Calculations on Ca₂Cr₂O₅ [No. 123] with PBEsol (remark: not the ground state) yield a compression modulus of 136 GPa.

With optB88-vdW, we obtain for Pb₃Nb₂O₈ [No. 166] a calculated minimum direct energy gap of 3.244 eV.

With MACE-MPA-0 (machine-learned potential), we obtain for Na2CdCl4 [C2/m] an average volume per atom of 25.0 Å3/atom.

Calculations on TaPb₂ [No. 70] (ε_[010] = +2%, uniaxial) with PET-OMat-S (machine-learned potential) yield an average volume per atom of 24.9 Å3/atom.

Calculations on Ta₄Nb₅ [No. 139] with r2SCAN yield a cell parameter a of 9.912 angstrom, a length of lattice vector c of 3.302 angstrom, a mass density of 12.16 g/cm3 and a mean distance to the closest neighbouring atom of 2.849 angstrom.

With r2SCAN, we obtain for BaSiSb₂O₈ [No. 12] a ΔEf of -2.06 eV per atom.

With r2SCAN+rVV10+SOC, we obtain for C₁₀H₁₀Cl₂HgN₆O₂ [No. 2] (pressure: 1 GPa) an average volume per atom of 10.1 Å3/atom. Measurements on C10H10Cl2HgN6O2 (P-1) at ambient pressure find a volume of 11.54 Å³/atom (298 K, diffraction).

With optB88-vdW, we obtain for sodium lanthanum titanate (NaLaTi₂O₆) [No. 146] a hole effective mass (harmonic mean over directions) of 2.514 m_e.

With PBEsol, we obtain for Ti₃B₂O [No. 15] a speed of sound (longitudinal, polycrystalline) of 8.960 km/s, a polycrystalline transverse sound velocity of 5.230 km/s and a Debye characteristic temperature from elastic data of 788.7 K.

Calculations on NaF₅ [No. 141] with evGW0@PBEsol yield a calculated bandgap energy of 2.19 eV.

With HISS, we obtain for Mg₂CoZn₃ [No. 166] an average volume per atom of 15.0 Å3/atom.

Calculations on C₈H₇SbTe₂ [No. 4] (under biaxial strain of -1.5% in the (001) plane) with HSE06+D3(BJ) yield a calculated minimum direct energy gap of 1.108 eV.

With MACE-MPA-0 (machine-learned potential), we obtain for Co₂IrNi [No. 123] a compression modulus of 230 GPa.

With LAK, we obtain for Hf₂Fe₂Ir₂TlGa [No. 115] (remark: doubtful: so small a gap may close between the k-points) a photon energy at which the absorption coefficient reaches 10 μm⁻¹ of 1.220 eV, a reflectivity at 589 nm of 51.63 %, a refractive index at 589 nm of 4.567, an extinction coefficient k at 589 nm of 2.603, a refractive index at 193 nm of 1.910 and an extinction coefficient k at 193 nm of 2.469.

With PBEsol, we obtain for Cd₂Zn₃Te₂O₃ [No. 1] (remark: doubtful: the gap is so narrow that the bands may be crossed or inverted) a calculated minimum direct energy gap of 0.299 eV.

With r2SCAN, we obtain for KInI3 [R-3] a calculated bandgap energy of 0.89 eV.